Calculations on Hf substituting for Zr in Tl2PbZrSe4 in C2/c (1 in 4) with DFT-HSE06 yield a theoretical widest gap near the Fermi level of 1.164 eV and a theoretical gap between filled and empty levels of 1.164 eV.
Calculations on N substituting for O (3-fold site) in a sheet of MnTeMoO6 (1 in 24) with HSE03 (remark: not the ground state; doubtful) yield a theoretical widest gap near the Fermi level of 1.069 eV.
Calculations on RbLiCdS2 in I-4m2 with HSE12 yield a theoretical widest gap near the Fermi level of 3.375 eV and a theoretical gap between filled and empty levels of 3.375 eV.
Calculations on In6P2As3Sb in P-4m2, tetragonal with DFT-HSE06 yield a theoretical widest gap near the Fermi level of 0.418 eV and a theoretical gap between filled and empty levels of 0.418 eV.
Calculations on P substituting for S (6-fold site) in Mg6ZrS8 in I4/mmm (1 in 16) with HLE16 (remark: doubtful) yield a theoretical widest gap near the Fermi level of 1.557 eV.
Calculations on Se_Te (next to 1 Ba, 2 Ca and 3 Sr) in barium strontium calcium telluride (BaSr2CaTe4) in P2/m, monoclinic (on 1 of 16 sublattice sites) with DD-r2SCANH yield a theoretical widest gap near the Fermi level of 2.899 eV and a theoretical gap between filled and empty levels of 2.899 eV.
With DFT-HSE06, we obtain for As_S (site 4 of 4) in Zn5CdS4Te2 in P3m1, trigonal (on 1 of 16 sublattice sites) (remark: doubtful: the run may have ended in a false, metastable or unconverged electronic or spin state) a theoretical widest gap near the Fermi level of 1.165 eV and a theoretical gap between filled and empty levels of 0.000 eV.
Calculations on neutral Li_i in lithium thallium manganese bromide (Li2TlMnBr6) in P-1, triclinic (30-atom simulation cell) with B1WC yield a theoretical widest gap near the Fermi level of 1.750 eV, a net spin moment of the cell of 13 μB and a largest spin moment on one atom of 4.485 μB.
With HISS, we obtain for Al_Ge in a sheet of GeO (x_Al = 6.25%) a theoretical widest gap near the Fermi level of 2.131 eV, a theoretical gap between filled and empty levels of 2.131 eV, a net spin moment of the cell of 1 μB and a largest spin moment on one atom of 0.100 μB.
With BLYP, we obtain for In_Bi in rhombohedral double perovskite TaBiBa2O6 (on 1 of 4 sublattice sites) a theoretical widest gap near the Fermi level of 2.375 eV and a theoretical gap between filled and empty levels of 2.375 eV. As measured, TaBiBa2O6 (R-3) has a band gap of 3.2 eV (film, 40 nm, optical absorption).
With DFT-HSE06, we obtain for copper iron selenide (CuFeSe2) in P-42m, tetragonal a theoretical widest gap near the Fermi level of 1.321 eV, a theoretical gap between filled and empty levels of 1.321 eV and a largest spin moment on one atom of 3.705 μB.
Calculations on C substituting for N (site 2 of 3) in Al4N3P in Pm (1 in 12) with DFT-r2SCAN yield a theoretical widest gap near the Fermi level of 0.845 eV and a theoretical gap between filled and empty levels of 0.000 eV.